Calculated properties

Compound & Space group & System & Method & Electrical resistivity at 300 K [uOhm cm] & experiment \\
\hline
MoZrC & I41md & on the lattice of TiMoC & GGA-PBEsol & 74.5 & - \\
Pt2La & Fd-3m & on the lattice of YPt2 & GGA-PBEsol & 27.8 & - \\
D022-Ga3Ti & - & +0.5% biaxial strain in the (001) plane & GGA-PBEsol & 12.4 & - \\
Ta3TiC4 & Cmmm & - & GGA-PBEsol & 15.2 & - \\
AuTi & P4/nmm & on the lattice of TiCu & GGA-PBEsol & 9.4 & - \\
D022 NbPd3 & I4/mmm & +2.4% shear strain between [001] and [110] & GGA-PBEsol & 12.7 & - \\
gamma-vanadium dihydride & - & -0.5% biaxial strain in the (001) plane & GGA-PBEsol & 11.9 & - \\
Al2Ru3Cu & P-3m1 & - & GGA-PBEsol & 26.8 & - \\
rock salt zirconium carbide & - & - & r²SCAN & 18.3 & resistivity 70 μΩ cm (298 K) \\
NiZn3 & P4/mmm & on the lattice of NiCu3 & GGA-PBEsol & 4.0 & - \\
vanadium (V) & Im-3m & -0.75% biaxial strain in the (110) plane & GGA-PBEsol & 23.8 & unstrained V (bcc, Im-3m): resistivity 20.1 μΩ cm (300 K, recommended, pure, corrected for thermal expansion) \\
delta-titanium hydride & - & +2% biaxial strain in the (001) plane & GGA-PBEsol & 32.4 & unstrained TiH2 (Fm-3m): resistivity 71 μΩ cm (polycrystal, 298 K, AC impedance at 10 Hz) \\